Within GGA-PBEsol, InAl₆ (C2/m, no. 12) is found to have a volume per atom of 17.6 Å^3/atom.
Within r²SCAN, a neutral missing Si atom (v(Si)) (site 8 of 8) in ordered Hf₀.₁₂₅Ti₀.₈₇₅Si (Pm, no. 6) (simulation box of 32 atoms) is found to have an average outward movement of the atoms coordinating the defect site of -0.021 Å and a largest displacement of a host atom of 0.155 Å.
Within GGA-PBEsol, YTiGe (P4/nmm, no. 129) is found to have a unit cell dimension a of 4.011 Å, a unit-cell parameter c of 7.585 Å, a theoretical density of 5.700 g/cm³, an average nearest-neighbour interatomic distance of 2.795 Å and a shortest interatomic distance of 2.724 Å. Experimentally, it has a = 4.034, c = 7.6 Å (powder X-ray diffraction).
A W dopant on a Re site (W(Re)) (site 2 of 4) in MoRe₂Se₄ (P1, no. 1) (on 1 of 8 sublattice sites) was studied in DFT-LDA, where its theoretical widest band gap in the vicinity of the Fermi level equals 0.975 eV and its theoretical E_LUMO − E_HOMO equals 0.000 eV.